In experiments on CdSe (hexagonal, P63mc), the band gap is 1.74 eV.
Task: estimate the DFT (PBE) result for CdSe (P3221).
Answer: theoretical energy gap 0.0 eV

Experimentally, unstrained BN (hexagonal, P63/mmc) has a band gap of 6.4 eV (approximate).
Q: What does vdW-DF-cx give for BN (Fmm2, #42) (+2% uniaxial deformation along [010])?
A: The theoretical energy gap is 3.2 eV.

Q: What does r²SCAN+rVV10 give for AlInO3 (P63/mmc, #194)?
A: The theoretical energy gap is 2.7 eV.

Q: What does PW91 give for Ag2NiRu (R3m, #160)?
A: The theoretical energy gap is 0.0 eV.

Q: What does GW (G0W0@PBE) give for FeTeS (Pmn21) (+4.5% shear strain between [001] and [100])?
A: The theoretical energy gap is 0.7 eV.

Q: What does DFT-LDA give for CaHfO6PbTi (I-4, #82) (under biaxial strain of +2% in the (110) plane)?
A: The theoretical energy gap is 2.4 eV.

Q: What does HSE06@PBE give for K2TaSbO6 (P4/mmm) (+2% uniaxial strain along [110])?
A: The theoretical energy gap is 2.3 eV.

Q: What does HSE06@PBE give for CdGeO6SnZn (R3, #146) (shear strain of +3.6% between the [0001] and [1-100] directions) (remark: doubtful: differences from other cells or methods may come from unequal k-meshes, smearings or other settings)?
A: The theoretical energy gap is 3.2 eV.

Q: What does DFT (PBEsol) give for Al2AsGa2Sb3 (R3m, #160) (-1.5% uniaxial deformation along [0001])?
A: The theoretical energy gap is 0.3 eV.

Q: What does DFT (PBEsol) give for Ge2Si2Ti3Zr (Pmmm, #47) (pressure: 12 GPa)?
A: The theoretical energy gap is 0.0 eV.

Q: What does DFT (PBE) give for AgNaTe (P4/nmm, #129)?
A: The theoretical energy gap is 0.4 eV.

Q: What does PBEsol0 give for Al3PAs2 (Imm2) (+1% uniaxial strain along [100])?
A: The theoretical energy gap is 2.8 eV.

Measurements on unstrained AlN (wurtzite, P63mc) find a band gap of 6.02 eV (298 K).
Q: What does HSE06@PBE give for wurtzite AlN (P63mc) (+0.5% biaxial strain in the (0001) plane)?
A: The theoretical energy gap is 5.4 eV.

Q: What does r2SCAN meta-GGA give for Fe2SSe (P4mm, #99)?
A: The theoretical energy gap is 0.0 eV.

Task: estimate the DFT (PBE) result for Mg4ScNbO8 (I-4) (on the lattice of Mg4AlNbO8).
Answer: theoretical energy gap 3.4 eV

Q: What does HSEsol give for Nb2O10TaV (Pm, #6) (+2% [010] uniaxial strain, lateral dimensions fixed)?
A: The theoretical energy gap is 2.8 eV.

Task: estimate the WC result for C2SiTa (P63mc, #186) (under biaxial strain of +3.6% in the (0001) plane).
Answer: theoretical energy gap 0.0 eV

Task: estimate the DFT (PBE) result for Si3GeSn2 (Imm2).
Answer: theoretical energy gap 0.2 eV

Task: estimate the HSE06 hybrid DFT result for HfPdS4 (P2/m, #10).
Answer: theoretical energy gap 0.8 eV

Measurements on unstrained Ir2Nd2O7 (pyrochlore, Fd-3m) find a band gap of 0.04 eV (5 K, optical conductivity).
Q: What does DFT (PBE) give for Ir2Nd2O7 (Fd-3m, #227) (under biaxial strain of +3% in the (001) plane)?
A: The theoretical energy gap is 0.0 eV.

Q: What does DFT-LDA give for CrN2Nb (P4/mmm, #123)?
A: The theoretical energy gap is 0.0 eV.

Q: What does PBE+rVV10L give for CdO2Sn (Pm, #6)?
A: The theoretical energy gap is 0.4 eV.

Task: estimate the LAK result for Au2Se3 (Fdd2, #43).
Answer: theoretical energy gap 0.0 eV

Q: What does HSE06@PBE give for Al2PAs (P3m1) (+3.6% shear strain between [1-100] and [0001])?
A: The theoretical energy gap is 2.4 eV.

Task: estimate the DFT-LDA result for CaF2-type CoSi2 (under biaxial strain of -2% in the (001) plane).
Answer: theoretical energy gap 0.0 eV

Q: What does DFT (PBEsol) give for AsBr2KSn2 (P-6m2, #187)?
A: The theoretical energy gap is 0.0 eV.

In experiments on unstrained AsGa (F-43m), the band gap is 1.43 eV (bulk).
Q: What does PBEsol+D3 give for wurtzite AsGa (P63mc, #186) (+2% (10-10) biaxial strain, out-of-plane dimension fixed) (remark: doubtful: the gap is so narrow that the bands may be crossed or inverted)?
A: The theoretical energy gap is 0.1 eV.

Q: What does HSE06@PBE give for Al2PSb (P-4m2) (+1.2% shear strain between [110] and [001])?
A: The theoretical energy gap is 1.2 eV.

Measurements on LaCl3 (hexagonal, P63/m) find a band gap of 7.0 eV (single crystal, Ce-doped).
Task: estimate the revPBE result for LaCl3 (P63/m) (on the lattice of LaBr3).
Answer: theoretical energy gap 3.3 eV

Task: estimate the PBE0@PBE result for K2OSe (P63mc, #186) (-1.6% uniaxial deformation along [0001]).
Answer: theoretical energy gap 3.0 eV

Task: estimate the PBE0@PBE result for AlInS3 (R3c, #161) (under biaxial strain of -2% in the (0001) plane).
Answer: theoretical energy gap 3.5 eV

Task: estimate the PBE+D3(BJ) result for BiSbTe3 (Cm) (remark: doubtful: the gap is so narrow that the bands may be crossed or inverted).
Answer: theoretical energy gap 0.1 eV